* Ti6In2O in P-3m1: r2SCAN+D3(BJ) DOS near EF (about ±0.2 eV) 0.899 states/eV per atom
* orthorhombic Mn6GaSn2Si3 in Cmmm, No. 65: MACE-MPA-0 (machine-learned potential) G_Hill 34.08 GPa, modulus of elasticity (Hill average) 89.96 GPa, maximum phonon frequency at Γ (simulation cell) 273.6 cm^-1, Poisson's ratio (Hill) 0.320, longitudinal sound velocity vl (polycrystalline) 4.237 km s⁻¹, shear sound speed (polycrystalline) 2.181 km s⁻¹
* TiNbMoCu5 in P4/mmm: optB88-vdW (remark: doubtful: it includes the strain energy of another functional's geometry) ΔEf 0.06 eV atom⁻¹
* V2WTi2 in R-3m: SevenNet-l3i5 (machine-learned potential) G_Hill 26.72 GPa, modulus of elasticity (Hill average) 76.23 GPa, C11 215.1 GPa, C12 174.2 GPa, C13 150.7 GPa, C33 188.0 GPa
* SrPt3Ag2 in P6/mmm: OFR2 DOS near EF (about ±0.2 eV) 0.343 states/eV per atom
* orthorhombic Pb2Ge3Si3 in Amm2, No. 38: r²SCAN DOS near EF (about ±0.4 eV) 0.060 states/eV per atom, maximum phonon frequency at Γ (simulation cell) 350.3 cm^-1
* orthorhombic Y2Rh4Ga3BC2 in Amm2, No. 38: GGA-PBEsol ΔEf -0.27 eV atom⁻¹
* trigonal HgBe2SSe2 in P3m1, No. 156: r²SCAN (remark: without LO-TO splitting) ω_max(Γ) 599 cm^-1
* trigonal GaAl2BAs4 in P3m1, No. 156: GFN1-xTB (tight binding) C44 25.61 GPa, Poisson's ratio (Hill) 0.320, empirically estimated Vickers hardness 4.898 GPa, longitudinal sound velocity vl (polycrystalline) 5.225 km s⁻¹, shear sound speed (polycrystalline) 2.686 km s⁻¹, Debye temperature derived from elastic moduli 329.7 K
* tetragonal NaN3 in I4/mcm, No. 140: r²SCAN hole conductivity effective mass (directional harmonic mean) 1.499 m0
* tetragonal RbAgC2 in P4/mmm, No. 123: HSE (remark: without LO-TO splitting) ω_max(Γ) 2050 cm^-1; vs lab value: highest zone-centre phonon = 1961 cm⁻¹ (powder, Raman)
* hexagonal CsPbCO3F in P-6m2, No. 187: DD-r2SCANH theoretical Eg 6.18 eV; vs lab value: optical gap = 4.15 eV (at an unstated temperature, by UV-visible diffuse reflectance)
* Cu4Si2S4TeSe in Cm: r²SCAN ΔEf -0.45 eV atom⁻¹
* trigonal InAl3N4 in P3m1, No. 156: LDA (VWN) theoretical lowest direct bandgap 1.456 eV
* tetragonal W5NbAl2 in P-4m2, No. 115: optB88-vdW ΔEf -0.11 eV atom⁻¹
* rhombohedral MgCdZn2S4 in R3m, No. 160, -2.4% uniaxial strain along [11-20]: r²SCAN (remark: without LO-TO splitting) ω_max(Γ) 388 cm^-1
* rutile RuO2, +2.25% shear strain between [100] and [001]: r²SCAN electron-phonon mass enhancement parameter λ 0.616, electron MFP at 300 K 5.392 nm
* orthorhombic W3VCN in Imm2, No. 44, -3% biaxial strain in the (010) plane: GGA-PBEsol (remark: without LO-TO splitting) ω_max(Γ) 839 cm^-1
* rhombohedral SrI2 in R-3m, No. 166: LDA (remark: without LO-TO splitting) ω_max(Γ) 138 cm^-1
* HfTiSe4 in Pmn21: HSE theoretical Eg 0.72 eV
* tetragonal BaIrCoB2 in I-4m2, No. 119: HSEsol average volume per atom 16.0 Å^3/atom
* trigonal Mg4SnZnO6 in P-3m1, No. 164: AM05 ΔEf -2.15 eV atom⁻¹
* rhombohedral WMoO6 in R3m, No. 160: AM05 bulk modulus B0 141 GPa
* trigonal RuPt in P-3m1, No. 164: r²SCAN crystallographic density Dx 16.98 g/cm^3, mean distance to the closest neighbouring atom 2.644 Å, a 2.735 Å, c-axis length 8.942 Å, mean distance between the platinum site and the 12 closest atoms 2.779 Å